DFT results

CdI2-type hafnium diselenide, +0.75% shear deformation between [112̄0] and [0001] / B3PW91 / calculated min. direct gap 2.567 eV; vs expt.: unstrained HfSe2 (1T, P-3m1): smallest direct gap 2.02 eV (reflectivity)
GeSi₃ (No. 156) / DFT (LDA) / calculated min. direct gap 0.799 eV
BiSbSe3 (Cc), +1% biaxial strain in the (100) plane / HSE06@PBE / calculated min. direct gap 1.593 eV
ZrSi3O8 (R3m) / DFT (LDA) / calculated min. direct gap 4.397 eV